BiTe3 in R-3m by HSE06 → computed Eg (direct) 0.71 eV
rhombohedral diindium trioxide by HSE06 → computed Eg (direct) 2.74 eV; vs experiment: In2O3 (Ia-3): optical gap 3.7 eV
Ti2O3 in Immm by r2SCAN+U → computed Eg (direct) 0.77 eV
Be2BaP2 in I4/mmm by HSE06 → computed Eg (direct) 0.93 eV
lithium ozonide in Imm2 by r2SCAN+rVV10 → computed Eg (direct) 1.64 eV
TiHf2O5 in Cmcm, no spin by r2SCAN+U → computed Eg (direct) 0.47 eV
Si8C3F22 in C2 by HSE06 → computed Eg (direct) 7.76 eV
AuYF6 in C2/m by r2SCAN+rVV10 → computed Eg (direct) 2.67 eV
YBi2SbTe6 in P2/m by r2SCAN+rVV10 → computed Eg (direct) 0.61 eV
TaTi2GaO8 in P2/c by r2SCANh → computed Eg (direct) 4.59 eV, computed SOC-corrected band gap 4.44 eV, density 6.33 g cm⁻³, energy above the convex hull of competing phases 10 meV per atom
weberite cadmium pyroantimonate by HSE06 → computed Eg (direct) 2.50 eV, computed SOC-corrected band gap 2.50 eV
MgSr3Si8 in P-3m1 by HSE06 → computed Eg (direct) 1.20 eV, computed SOC-corrected band gap 0.75 eV
HgGeMoBr6 in P-1 by r2SCAN+rVV10 → computed Eg (direct) 2.02 eV
barium zirconium oxide in I4/mcm by HSE06 → computed Eg (direct) 4.70 eV; vs experiment: BaZrO3 (cubic perovskite, Pm-3m): smallest direct gap 4.86 eV (UV-visible transmittance)
Sn3Se7 in C2/m by r2SCAN+rVV10 → computed Eg (direct) 0.08 eV
AlAgI4 in I-4 by HSE06 → computed Eg (direct) 4.19 eV
K2SiC23NPF12 in P1 by HSE06 → computed Eg (direct) 0.32 eV
CdCuAgSiSe4 in I-4 by HSE06 → computed Eg (direct) 1.38 eV
Ga2K2Te3 in R32 by r2SCANh → computed Eg (direct) 1.99 eV, computed SOC-corrected band gap 1.86 eV, density 4.12 g cm⁻³, energy above the convex hull of competing phases 13 meV per atom
BaGeIrO6 in P-31c by HSE06 → computed Eg (direct) 1.76 eV
zinc pyrovanadate in P-1 by HSE06 → computed Eg (direct) 4.43 eV
luzonite Ga3AlAs4 in P-43m by HSE06 → computed Eg (direct) 1.66 eV; vs experiment: Ga0.75Al0.25As (alloy, F-43m): band gap 1.81 eV (film, 300 K, direct, reflectivity)
lithium manganese dioxide in Pmmn by r2SCANh → computed Eg (direct) 2.86 eV, density 4.29 g cm⁻³; vs experiment: density 4.2 g/cm³ (orthorhombic)
FePO4 in P-1 by r2SCANh → computed Eg (direct) 3.63 eV, density 3.21 g cm⁻³; vs experiment: FePO4 (α, P3121): density 3.05 g/cm³ (298 K, average of five determinations, crystal structure)